{"compound": "GaAl2PN2", "space_group": "P3m1", "method": "PET-OMAD-S (machine-learned potential)", "ΔEf [eV per atom]": -0.64}
{"compound": "cubic YAg2Sn", "space_group": "Fm-3m, cubic", "method": "optB88-vdW", "ΔEf [eV per atom]": -0.34}
{"compound": "tetragonal HgZn2SSe2", "space_group": "I-4m2, tetragonal", "method": "GGA-PBEsol", "ΔEf [eV per atom]": -0.53}
{"compound": "BN", "space_group": "P-6m2", "system": "started as WC type", "method": "r2SCAN+rVV10", "remark": "doubtful: it includes the strain energy of another functional's geometry", "ΔEf [eV per atom]": 1.27, "experiment": "BN (phase not stated): formation enthalpy -254.4 kJ/mol (298 K)"}
{"compound": "trigonal Hf2TaC3", "space_group": "P-3m1, trigonal", "method": "r²SCAN", "ΔEf [eV per atom]": -1.04}
{"compound": "rhombohedral MoTiN2", "space_group": "R3m, rhombohedral", "method": "PET-MAD-S 1.6 (machine-learned potential)", "ΔEf [eV per atom]": -0.94}
{"compound": "rhombohedral Ca2AsI", "space_group": "R-3m, rhombohedral", "method": "DFT-LDA", "ΔEf [eV per atom]": -1.61}
{"compound": "TiWTaC", "space_group": "P-6m2", "method": "GGA-PBEsol", "ΔEf [eV per atom]": -0.29}
{"compound": "Nb3W3Al2", "space_group": "R32", "method": "r²SCAN", "ΔEf [eV per atom]": -0.14}
{"compound": "tetragonal calcium carbide", "method": "MACE-MPA-0 (machine-learned potential)", "ΔEf [eV per atom]": -0.08, "experiment": "formation enthalpy -62.7 kJ/mol (298 K)"}
{"compound": "Hf2WCN2", "space_group": "P3m1", "method": "PET-MAD-S 1.6 (machine-learned potential)", "ΔEf [eV per atom]": -1.01}
{"compound": "hexagonal ZrNbN2", "space_group": "P-6m2, hexagonal", "method": "revPBE", "ΔEf [eV per atom]": -1.44}
{"compound": "rhombohedral HfTiWC2", "space_group": "R3m, rhombohedral", "method": "PBE+rVV10L", "remark": "doubtful: it includes the strain energy of another functional's geometry", "ΔEf [eV per atom]": -0.64}
{"compound": "trigonal BaPb2As2", "space_group": "P-3m1, trigonal", "method": "GGA-PBE", "ΔEf [eV per atom]": -0.43}
{"compound": "trigonal ZnHgSe2", "space_group": "P3m1, trigonal", "method": "PET-OMat-S (machine-learned potential)", "ΔEf [eV per atom]": -0.42}
{"compound": "ScGaAlN3", "space_group": "P3m1", "method": "GGA-PBEsol", "ΔEf [eV per atom]": -1.17}
{"compound": "tetragonal YLi2B2C", "space_group": "I4/mmm, tetragonal", "method": "r²SCAN", "ΔEf [eV per atom]": -0.27}
{"compound": "trigonal Ti4Al2CN", "space_group": "P-3m1, trigonal", "method": "DFT-LDA", "ΔEf [eV per atom]": -1.10}
{"compound": "cubic YGa6", "space_group": "Pm-3m, cubic", "method": "GGA-PBEsol", "ΔEf [eV per atom]": 0.48}
{"compound": "trigonal TaNbSi", "space_group": "P3m1, trigonal", "method": "r²SCAN", "ΔEf [eV per atom]": -0.04}
{"compound": "La2Se2S", "space_group": "P-3m1", "method": "SevenNet-l3i5 (machine-learned potential)", "remark": "doubtful: it relaxed to a cell whose proportions differ from the given one's by over 8%", "ΔEf [eV per atom]": -1.99}
{"compound": "cubic K3Ba", "space_group": "Fm-3m, cubic", "method": "PET-OMAD-S (machine-learned potential)", "ΔEf [eV per atom]": 0.09}
{"compound": "tetragonal ZrIrSi3", "space_group": "I4mm, tetragonal", "method": "GGA-PBE", "ΔEf [eV per atom]": -0.53}
{"compound": "tetragonal TaGeSi", "space_group": "P4/nmm, tetragonal", "method": "PET-OMat-S (machine-learned potential)", "ΔEf [eV per atom]": -0.27}
{"compound": "tetragonal HfTaC2", "space_group": "P4/mmm, tetragonal", "system": "m/n superlattice, m = 1, n = 1", "method": "PW91", "ΔEf [eV per atom]": -0.86}
{"compound": "L10 AuCu", "method": "GGA-PBE", "ΔEf [eV per atom]": -0.06, "experiment": "formation enthalpy -18 kJ/mol (at 320 K, by liquid tin solution calorimetry)"}
{"compound": "rhombohedral Sc2InYN4", "space_group": "R-3m, rhombohedral", "method": "GGA-PBE", "ΔEf [eV per atom]": -1.48}
{"compound": "hexagonal WTiC2", "space_group": "P-6m2, hexagonal", "method": "GGA-PBE", "ΔEf [eV per atom]": -0.21}
{"compound": "tetragonal Ga2BAs2Sb", "space_group": "I-4m2, tetragonal", "method": "optB88-vdW", "ΔEf [eV per atom]": 0.05}
{"compound": "rhombohedral TiVMoC2", "space_group": "R3m, rhombohedral", "method": "GGA-PBEsol", "ΔEf [eV per atom]": -0.55}
{"compound": "fluorite-type PtGa2", "method": "PET-MAD-S 1.6 (machine-learned potential)", "ΔEf [eV per atom]": -0.63}
{"compound": "cubic Rb4ICl3", "space_group": "Pm-3m, cubic", "method": "SCAN", "remark": "doubtful: it includes the strain energy of another functional's geometry", "ΔEf [eV per atom]": -2.08}